1. SiSn (R3m): DFT-PBE lattice parameter a 4.275 Å, c-axis lattice parameter 52.95 Å, calculated density 4.363 g cm⁻³, average nearest-neighbor distance 2.561 Å, minimum distance from Sn to any other atom 2.606 Å
2. trigonal Te, under uniaxial strain of +1.6% in the [11$\bar{2}$0] direction: PBE+D3(BJ) mean atomic volume 32.3 Å³ per atom [experimental value: unstrained Te (P3121): volume 33.94 Å³/atom (diffraction)]
3. NbFeCo3Cu3 (P-4m2), -2.4% uniaxial strain along [001]: PET-OMat-S (machine-learned potential) mean atomic volume 12.0 Å³ per atom
4. AgSbTi$_2$O$_6$ (R3): PBE+U mean atomic volume 13.9 Å³ per atom